Simulation summary

We ran r2SCANh, of the electrons alone, at long wavelengths on AlTaO₄ (space group Pbcn) and found that its birefringence δ is 0.099 and its refr. index is 2.072. When the (001) surface plane of LaNb₂Ge₂ (space group I4/mmm) is calculated with r2SCAN meta-GGA, the workfunction is 2.50 eV. Experimentally, N2O4 (solid, Im-3) has a density of 1.979 g/cm³ (78 K). When monoclinic N₂O₄ (space group P2₁/c) is calculated with optB86b-vdW, the ρ is 1.94 g/cm^3 and the energy relative to competing phases is -91 meV/atom. We ran r2SCAN meta-GGA on the (105) surface plane of Ti₄Os₅Al (space group P4/mmm) and found that its surface formation energy is 3.11 J/m². When In₂SiTe (space group I4̄2d) is calculated with HSE06 hybrid DFT, the calculated band gap is 1.10 eV. We ran linear response in r2SCAN on Ru₅CuAl₆ (space group Immm) and found that its EPC constant λ (r2SCAN, SOC-corrected where applicable) is 0.20. When K₄OsO₅ (space group C2) is calculated with r2SCAN meta-GGA, the formation energy per atom is -1.55 eV atom⁻¹. When Cu₂SO₄ (space group Fddd) is calculated with r2SCAN+rVV10, the calculated smallest direct band-gap energy E_g,dir is 1.60 eV. In experiments on S (Fddd), the band gap is 2.6 eV (300 K). When S (space group R-3) is calculated with DD-RSH-CAM, the calculated band gap is 3.54 eV. We ran r2SCAN+rVV10 on Y₁₀Ga₃Te₃ (space group P6̄2m) and found that its shear modulus is 42 GPa and its tensile modulus is 104 GPa. When TaNbO4 (space group C2/m) is calculated with HSE06 hybrid DFT, the calculated smallest direct band-gap energy E_g,dir is 1.15 eV. When CsAcNb2O7 (space group P4/mmm) is calculated with r2SCAN meta-GGA, the shear modulus is 46 GPa and the tensile modulus is 116 GPa. When the (110) surface plane of AgZn₂InTe₄ (space group I4̄) is calculated with r2SCAN meta-GGA (remark: may be polar), the surface formation energy is 0.35 J/m². When LaSbS3 (space group P21/c) is calculated with HSE06, with r2SCAN's spin-orbit correction, the calculated absorber energy bandgap (E_g) in the photodiode is 2.24 eV. In the lab, FeSi (P213) shows a band gap of 0.05 eV (B20 (ε)). When ε-FeSi (space group P213) is calculated with HSE06 hybrid DFT, the calculated band gap is 0.00 eV. We ran r2SCAN+rVV10 on the (001) surface plane of SbPO₄ (space group P2₁/m) and found that its surface formation energy is 0.29 J/m². When the (133̄) surface plane of Mg₂HgSe₃ (space group Cc) is calculated with r2SCAN meta-GGA, the surface formation energy is 0.42 J/m². We ran r2SCAN meta-GGA on ThIr₂Ge₂ (space group P4/nmm) and found that its incompressibility is 189 GPa. When Sb₄Te₃ (space group R3̄m) is calculated with Meep, on r2SCAN+rVV10, the wire-grid PER at 193 nm is 10.9 dB and the WGP transmittance at 193 nm is 23 %. We ran r2SCAN, from the optical spectrum on Fe₃Co (space group P4/mmm) and found that its Drude plasma energy ħω_p is 6.31 eV. When W (Im-3m) is measured, the plasma energy is 6.2 eV (295 K, Drude fit). We ran the bands' velocities (r2SCAN, with PBEsol's spin-orbit correction) on W and found that its r2SCAN plasma frequency is 6.77 eV. We ran r2SCAN meta-GGA on Y₃Te₂ (space group R3̄m) and found that its formation energy per atom is -1.19 eV atom⁻¹. When InGaTe3 (space group Cc) is calculated with r2SCAN meta-GGA, the calculated band gap is 1.01 eV. We ran r2SCAN, with independent particles on Ruddlesden-Popper Sr₃Mo₂O₇ and found that its optical constant k of the film at 193 nm is 0.76, its refractive index n of the film at 193 nm is 2.18 and its absorber thickness for OD = 3 at λ = 193 nm is 137 nm. When FeIrO₄ (space group Cmmm) is calculated with r2SCAN+U, the formation energy per atom is -1.26 eV atom⁻¹. As measured, ZrFe2 (Fd-3m) has a bulk modulus of 129 GPa (polycrystal, sound velocities). When C36 ZrFe₂ is calculated with r2SCAN meta-GGA, the incompressibility is 135 GPa. When the (312) surface plane of W₂Si (space group I4/mcm) is calculated with r2SCAN+rVV10, the surface formation energy is 3.05 J/m². We ran DFT (PBEsol) on Li₃CaGa₂ (space group C2/m) and found that its shear modulus is 20 GPa and its tensile modulus is 50 GPa. When LiGaMo₂O₈ (space group P1̄) (temperature: 300) is calculated with Boltzmann equation in PET-MAD, on a structure that the potential relaxed and DFT didn't, the relative coherence contribution to the lattice thermal conductivity at 300 K (BTE, machine-learned potential) is 29.82 %, the proportion of heat-carrying phonon scattering due to 4-phonon interactions at 300 K (Peierls-Boltzmann equation, machine-learning force field) is 13.2 %, the Λ at κ_cum/κ_L = 0.5 (MLP-based phonon BTE, 300 K) is 8.5 nm, the a-axis lattice thermal conductivity at 300 K (BTE, machine-learned potential) is 1.82 W/mK, the κ_ph,b (300 K, MLIP + BTE) is 1.67 W/mK and the κ_L along c at 300 K (MLIP-BTE) is 1.65 W/mK. In the lab, Sc2Te3 (Fddd) shows a volume of 29.41 Å³/atom (298 K, diffraction). When Sc₂Te₃ (space group C2/m) is calculated with r2SCAN+rVV10, the V/N is 29.7 Å³ per atom. When Mg3(BO3)F3 (space group P63/m) is calculated with r2SCAN meta-GGA, the κ_lat along the a axis at 300 K from the phonon Boltzmann equation in r2SCAN is 8.64 W/mK, the lattice thermal conductivity along the b axis at 300 K (BTE, r2SCAN) is 8.64 W/mK, the κ_L,c(300 K) from DFT (r2SCAN) + phonon BTE is 21.87 W/mK, the r2SCAN BTE mean free path Λ_50 at 50% thermal conductivity accumulation at 300 K is 23.8 nm, the Tr(κ_L)/3 of the isotopically pure material at 300 K (BTE, r2SCAN functional) is 13.38 W/mK and the four-phonon scattering fraction for heat-carrying modes at 300 K from the Boltzmann transport equation with r2SCAN is 5.7 %. When Mg₆SeS₅ (space group C2/m) (temperature: 300) is calculated with HSE06 hybrid DFT, the c-axis lattice thermal conductivity at 300 K from the Boltzmann transport equation with HSE06 is 6.07 W/mK.